1. Ba2MnReO6 (Fm-3m): r2SCAN+U magnetic moment 0.40 μ_B/atom [expt.: saturation moment per atom = 0.391 μB]
2. IrLaSiN (#129): r2SCAN density of states at the Fermi energy including spin-orbit interaction 0.27 per eV per atom, binding energy per atom relative to free atoms (SOC included) 6.32 eV atom⁻¹
3. Sn₂Au₄CuSr (#166): r2SCAN average Bader volume of Sr 19.8 Å3, average Bader volume of Cu 11.8 Å3, average Bader volume of Au 24.8 Å3, average Bader volume of Sn 21.8 Å3
4. ZnRh₅Sc₂B₂ (#127): r2SCAN 3d-projected local density of states at the Fermi level per eV per scandium atom 0.50, 4d-projected local density of states at the Fermi level per eV per rhodium atom 0.43, 3d-projected local density of states at the Fermi level per eV per zinc atom 0.019, 2p-projected local density of states at the Fermi level per eV per boron atom 0.24
5. tin(II) tetrachloroaluminate (Al₂SnCl₈) (#15): r2SCAN+rVV10 E_f -1.67 eV atom⁻¹
6. Ba3BiRuIrO9 (Cc): r2SCAN shifted to the HSE06 gap calculated offset of the absorption onset above the band gap 0.00 eV, direct-transition absorption onset at α = 10 × 10⁴ cm⁻¹ 1.68 eV, direct absorption coefficient at 589 nm 11 per μm, limiting efficiency of a 0.5-micrometre-thick solar cell based on the direct absorption spectrum 31.6 %
7. C16H16Br2O4S2 (C2/c): r2SCAN+rVV10 shifted to the HSE06 gap direct-transition absorption onset at α = 1 × 10⁴ cm⁻¹ 4.66 eV, calculated offset of the absorption onset above the band gap 0.02 eV, direct-transition absorption onset at α = 10 × 10⁴ cm⁻¹ 4.69 eV, direct absorption coefficient at 589 nm 0.00 per μm, limiting efficiency of a 0.5-micrometre-thick solar cell based on the direct absorption spectrum 0.0 %
8. Mn₂K₃Cl₇ (#139): r2SCAN+U+rVV10 magnetic moment 0.00 μ_B/atom
9. GaZn₂Ag₂Mg₄ (#2): r2SCAN R at λ = 450 nm 78 %, R at λ = 550 nm 77 %, R at λ = 633 nm 78 %, R at λ = 650 nm 78 %
10. U₄Na₃O₁₂ (#148): r2SCAN+U calculated Eg^dir 1.47 eV, calculated SOC-corrected band gap 1.18 eV
11. Cs₃PO₃S (#11): r2SCAN shifted to the HSE06 gap static refractive index n(0) 1.75, ion-clamped dielectric constant 3.07, refractive index at 589 nm 1.78, double refraction at long wavelengths 0.056, Δn(589 nm) 0.062, Abbe number Vd 37
12. BaIn2O4 (P21/c): r2SCAN shifted to the HSE06 gap refractive index at 589 nm in a direction 21° from the a axis 2.06, b-axis refractive index at 589 nm 2.07, refractive index at 589 nm at 41° to the c axis 2.08
13. C₇H₅NdO₇S (#2): r2SCAN+rVV10 dNN(H–O) 0.97 Å, dNN(H–C) 1.08 Å, dNN(C–O) 1.25 Å, nearest-neighbour C–C distance 1.38 Å, dNN(O–S) 1.45 Å, dNN(Nd–O) 2.40 Å
14. Ru₅NbY₂Si₂ (#127): r2SCAN N(EF) 0.28 per eV per atom
15. V3Mn (R-3m): r2SCAN dNN(V–Mn) 2.52 Å, nearest-neighbour V–V distance 2.52 Å
16. CrIn₃Na₃O₈ (#166): r2SCAN+U mean atoms-in-molecules (AIM) charge on Na 0.87 e, mean atoms-in-molecules (AIM) charge on In 1.90 e, mean atoms-in-molecules (AIM) charge on Cr 2.07 e, mean atoms-in-molecules (AIM) charge on O -1.30 e
17. ScCoPdIn (F-43m): r2SCAN C11 174 GPa, C12 95.8 GPa, C44 82.4 GPa
18. ReLiKF₆ (#163): r2SCAN shifted to the HSE06 gap static refractive index n(0) 1.46, ion-clamped dielectric constant 2.13, refractive index at 589 nm 1.47, double refraction at long wavelengths 0.013, Δn(589 nm) 0.013, Abbe number Vd 71
19. Rb3PbNp2O9 (P-3m1): r2SCAN+U atomic volume 16.1 Å3/atom
20. Sr2Rh4CuSn3 (P-4m2): r2SCAN lightness (L*) 78, CIE a* 1, yellowness (b*) 3, metric chroma C*ab 3
21. Ru₄LaSb₁₂ (#204): r2SCAN interband imaginary permittivity ε″ at 3 eV 24, interband imaginary permittivity ε″ at 5 eV 11
22. Y₆Si₂Se₃S (#12): HSE06 calculated band gap Eg 0.00 eV
23. CoSn2 (Cmce): r2SCAN magnetic moment 0.00 μ_B/atom
24. HoSrCsCl₆ (#149): r2SCAN+rVV10 Sr NQCC (absolute value) 14.4 MHz, frequency of the uppermost Sr NQR line 2.40 MHz, EFG tensor eigenvalue Vzz for Cl 3.09 ×10²¹ V/m², η of the EFG at Cl 0.60, Cl NQCC (absolute value) 6.11 MHz, frequency of the uppermost Cl NQR line 3.23 MHz
25. Pd₇La (#225): r2SCAN R at λ = 450 nm 41 %, R at λ = 550 nm 45 %, R at λ = 633 nm 50 %, R at λ = 650 nm 52 %
26. Pt₅NiNb (#123): r2SCAN lightness (L*) 81, CIE a* 0.00, yellowness (b*) -5, metric chroma C*ab 5
27. Ga₃Au₂Sr₂ (#12): r2SCAN EFG tensor eigenvalue Vzz for Sr -3.22 ×10²¹ V/m², η of the EFG at Sr 0.15, Sr NQCC (absolute value) 23.8 MHz, frequency of the uppermost Sr NQR line 3.96 MHz
28. open-framework Si (Si24) (Cmcm): r2SCAN+SOC valence-band spin splitting 0.00 meV, k-linear spin-splitting coefficient of the valence band 0.00 eV Å, SOC-induced conduction-band spin splitting 0.00 meV, spin-splitting coefficient α for conduction electrons 0.00 eV Å
29. AlLaSi (#119): r2SCAN La 5d electron count per atom (filled states) 2.3, La 5d-band center vs. EF (occupied states) -2.13 eV, La 4f electron count per atom (filled states) 0.1, La 4f-band center vs. EF (occupied states) -1.92 eV, Al 3p electron count per atom (filled states) 2.1, Al 3p-band center vs. EF (occupied states) -2.86 eV
30. Au₅Cr (#65): r2SCAN 3d-projected local density of states at the Fermi level per eV per chromium atom 0.29, 5d-projected local density of states at the Fermi level per eV per gold atom 0.066
31. YDy₂SmN₄ (#10): r2SCAN E_f -1.91 eV atom⁻¹
32. InPt₄Tb (#216): r2SCAN ωp 3.70 eV, rms Fermi velocity ⟨v_F²⟩^(1/2) 4.06 ×10⁵ m/s, λ × ρ0 15.2 ×10⁻¹⁶ Ω m²